DFT results

Within r²SCAN, Ga2Al3As5 [I-4m2] is found to have an average volume per atom of 22.8 Å3/atom.
2H-WSe2 [P63/mmc] (-1% biaxial strain in the (0001) plane) was studied in PBE+D3(BJ), where its directionally averaged hole effective mass (harmonic mean) equals 0.885 m_0, its strain energy per atom equals 3.048 meV atom⁻¹ and its average of the two in-plane principal stresses (tension taken as positive) equals -2.426 GPa. Experiment gives WSe2 (monolayer, P63/mmc) a hole mass of 0.45 m_e (monolayer, temperature dependence of Shubnikov-de Haas oscillation amplitude).
Sr2AsF [P4/mmm, no. 123] (under biaxial strain of -1% in the (001) plane) was studied in LDA, where its frequency of the lowest Γ-point optical mode (negative values denote imaginary frequencies) equals -29.48 cm-1.
Within PET-OMat-S (machine-learned potential), a freestanding sheet of MoSe2 (molybdenum(IV) selenide) (remark: without LO-TO splitting) is found to have a maximum zone-center phonon frequency (no LO-TO splitting) of 346 cm-1.
Within MACE-MPA-0+D3(BJ) (machine-learned potential), InS (indium(II) sulfide) [P63/mmc, no. 194] (same cell size and shape as InSe) is found to have an elastic stiffness constant C44 of 4.89 GPa and a Poisson's ratio νH in the Hill approximation of 0.094.
Within WC, Ge4Bi3SbTe10 [Pm, no. 6] (remark: doubtful: it includes the strain energy of another functional's geometry) is found to have an E_f of -0.08 eV atom⁻¹.
VTa2NbO8 [Cmm2, no. 35] (under biaxial strain of -1% in the (001) plane) was studied in GGA-PBEsol, where its net spin moment equals 0.27 μB per atom.
Within Tersoff (force field), ordered Ge0.25Si0.75 [P3m1, no. 156] (under biaxial strain of +2.4% in the (0001) plane) is found to have an average volume per atom of 21.4 Å3/atom.